Simulation summary

formula & space group & case & experiment & functional & remark & result \\
\hline
ZnGeBr₆ & R3, #146 & nanosheet, 1 layer & - & optB86b-vdW & - & electron affinity (EA) 5.59 eV \\
VNbO₄ & Imm2, #44 & neutral vanadium-site vacancy, 24-atom cell & - & DFT (PBEsol) & - & average outward relaxation of the first-neighbor shell around the defect 0.216 angstrom; largest displacement of a host atom 0.347 angstrom \\
HfSn₂Se₆ & C2/m, #12 & nanosheet, 2 layers & - & DFT-LDA & - & electron affinity (EA) 5.86 eV \\
ordered In₀.₅Al₀.₅P₀.₇₅Sb₀.₂₅ & Pm, #6 & substitutional arsenic impurity at the phosphorus site (site 2 of 3), 1 in 12 & - & GLLB-SC & - & calculated largest gap near E_F 1.578 eV; calculated energy separation between the highest filled and lowest empty states 1.578 eV \\
ZrNi4Sn & F-43m & Sb substituting for Sn, 1 in 4 & - & r2SCAN meta-GGA & - & D(E) averaged from about 0.4 eV below to about 0.4 eV above E_F 0.774 states/eV per atom; electron spin polarization in an energy window around E_F -10.14 %; net spin magnetic moment per cell 4.193 μB; maximum local spin moment 0.299 μB \\
molybdenum & Im3̄m, #229 & neutral lattice vacancy, 32-atom cell & - & DFT (PBE) & - & average outward relaxation of the first-neighbor shell around the defect -0.012 angstrom; largest displacement of a host atom 0.031 angstrom \\
B4PN3 & P-43m & - & - & DFT-LDA & - & calculated largest gap near E_F 1.683 eV; calculated energy separation between the highest filled and lowest empty states 1.683 eV \\
ZrBeSi & P63/mmc & (11-20) surface, 5.6 Å film & - & HSE06 hybrid DFT & - & calculated band gap E_g 0.00 eV \\
ScInGa₂O₆ & R3, #146 & - & - & DFT (PBEsol) & - & shear modulus (VRH average) 75.74 GPa; E_Hill 199.5 GPa; highest Γ-point phonon frequency of the simulation cell 635.6 cm⁻¹; mixing energy relative to ScGaO₃ and InGaO₃ in the R3c structure 4.497 meV/atom; ν_VRH 0.317; polycrystalline longitudinal elastic wave velocity v_l 6.824 km/s \\
CrI3 & P3112 & - & CrI3 (R-3): ordered moment 3 μB (for Cr, 4 K, neutron powder diffraction) & DFT-LDA & - & maximum local spin moment 3.356 μB \\
HfSeS & P3m1, #156 & nanosheet, 3 layers & - & DFT (PBE) & doubtful & electron affinity (EA) 4.98 eV \\
magnesium chromite & I4₁/amd, #141 & neutral magnesium-site vacancy, 28-atom cell & - & DFT (PBEsol) & - & average outward relaxation of the first-neighbor shell around the defect 0.082 angstrom; largest displacement of a host atom 0.083 angstrom \\